Calculated properties

kesterite-type copper magnesium tin sulfide / an optimally tuned hybrid with spin-orbit coupling / calculated electronic band gap 1.6 eV; vs observed: Cu2MgSnS4 (I-4): band gap = 1.55 eV (film, optical absorption)
tetragonal Mg14HgCdO16 (P4/mmm, #123) / HSE06 / calculated electronic band gap 2.9 eV
In3GaO6 (Ia-3), interstitial Pd / r2SCAN, against HSE06's band edges / donor depth below Ec 0.46 eV / depth of the defect's deepest level from the nearer band edge 1.12 eV
NiGeP (P21/c) / r2SCAN / G 77 GPa / elastic modulus 194 GPa
tetragonal PtSi15C16 (I-42m, #121) / r2SCAN / largest local moment 0.35 Bohr magnetons / saturation magnetisation μ_0M_s 0.00 T / FM stabilisation energy against the most favourable competing order -18 meV per magnetic atom
Zn3SeS2 (Cc) / DD-RSH-CAM with spin-orbit coupling / calculated electronic band gap 3.6 eV
Sc17TiMo3O36 (P1) / r2SCAN / bulk elastic modulus 183 GPa
orthorhombic CuHg2InS4 (Pmn21, #31), point defect Vac_S[0] / r2SCAN+rVV10 / total magnetic moment change ΔM upon vacancy formation 0.00 Bohr magnetons
monoclinic Nd5Ir2 (C2/c, #15) / r2SCAN / cell volume per atom 29 A^3/atom
ZrTi3 (P63/mmc), (30-31) surface / r2SCAN / work function 3.8 eV
TlLa3O6 (Ia-3), (111) surface / HSE06, as a correction to r2SCAN / ionisation energy (IE) of the most stable crystal face calculated with HSE06 5.89 eV / HSE06 electron affinity 3.49 eV
hexagonal Zr2Mo3Ir (P63/mmc, #194) / r2SCAN / formation enthalpy -0.4 eV/atom
Sc2ZrTi2N6 (Cmcm) / r2SCAN / cell volume per atom 11 A^3/atom
rhombohedral AgSbTe2 (silver antimony ditelluride) (R-3m, #166), (11-23) face / r2SCAN+rVV10 (remark: perhaps lowered by a distortion) / surface formation energy 0.5 J/m2
delta-Sb2Te / r2SCAN+D4 / cell volume per atom 32 A^3/atom
orthorhombic NbSi(111) (Cmcm, #63) / r2SCAN / work function 4.5 eV
Sr3Ir2O7 (P2/c), (100) surface / r2SCAN / surface formation energy 0.6 J/m2
trigonal GaGeS3 (P-31m, #162) / r2SCAN+rVV10 / G 19 GPa / elastic modulus 48 GPa
rhombohedral Ac6NpO12(0001) (R-3, #148) / r2SCAN (remark: with the H2O split) / adsorption energy of H2O at a cation site -1.07 eV / H2O adsorption energy minus NH3 adsorption energy on a metal/metalloid cation -0.45 eV
olivine-type Mg2SiS4(100) (Pnma, #62) / r2SCAN / surface formation energy 0.5 J/m2
Fe4CoGe2 (R-3m) / r2SCAN / minimum anti-site pair energy -0.10 eV
BaV4O8 (C2/m) / HSE06 (remark: the magnetic order is undecided) / net magnetic moment μ 0.5 μB per atom
orthorhombic MgCd2Se3 (Imm2, #44) / G0W0 with the Wannier-Mott model (from r2SCAN) (remark: with the binding by the Wannier-Mott model) / calculated optical bandgap at the G0W0/BSE level 2.54 eV / lowest G₀W₀-BSE excitation energy at Q = 0 2.54 eV
monoclinic U2V2O11 (uranyl pyrovanadate) (P21/c, #14) / HSE06 / net magnetic moment μ 0.0 μB per atom
tetragonal CdZn4Se5(1110) (I-4m2, #119) / HSE06, as a correction to r2SCAN+rVV10 / ionisation energy (IE) of the most stable crystal face calculated with HSE06 6.22 eV / HSE06 electron affinity 4.00 eV
triclinic Sn15CH64(10-1) (P1, #1) / r2SCAN+rVV10 / surface formation energy 0.1 J/m2
orthorhombic Ti4GeSi7 (I212121, #24), point defect O_i / r2SCAN / O–host binding energy for a single guest atom 1.27 eV / ΔV_rel(O_i) 12.3 Å3 / change in total magnetization of the cell upon insertion of one O atom 0.00 Bohr magnetons
tetragonal Ni4Pt5(301) (I4/mmm, #139) / r2SCAN / surface formation energy 1.7 J/m2
tetragonal ZrCu2Al5(101) (I4/mmm, #139) / r2SCAN / surface formation energy 1.4 J/m2
CaAl2O4 (P21/m) / r2SCAN (on a learned potential's structures, which DFT didn't relax again where its forces were small, with any size correction from that potential's own relaxations) / O vacancy migration barrier along the lowest-energy path 1.03 eV
orthorhombic Al2SeO6 (Pnnm, #58) / HSE06 / calculated Eg^dir 4.82 eV / calculated SOC-corrected band gap 4.82 eV
hexagonal Y10Ga3Si3 (P-62m, #189) / r2SCAN+rVV10 / formation enthalpy -0.7 eV/atom